formula  symmetry  system  method  remark  result  expt.
cubic aluminum antimonide AlSb  F-43m  -  PBEsol  -  mean atomic volume 29.2 Å3/atom  volume 28.86 Å³/atom (diffraction)
wurtzite InN  P63mc  -1.6% uniaxial strain along [11-20]  PBEsol  without LO-TO splitting  highest Γ-point phonon frequency 567 cm⁻¹  InN (F-43m): highest zone-centre phonon 457 cm⁻¹ (film, Raman scattering)
HgCd2S2Te  P3m1  -  PET-MAD-S 1.6 (machine-learned potential)  -  lowest zone-centre optic mode frequency (negative when imaginary) 16.48 cm⁻¹  -
triclinic Sr₂Sc₂Si₂PN₅  P1  -  r2SCAN+SOC  -  electron effective mass m* 1.93 mₑ  -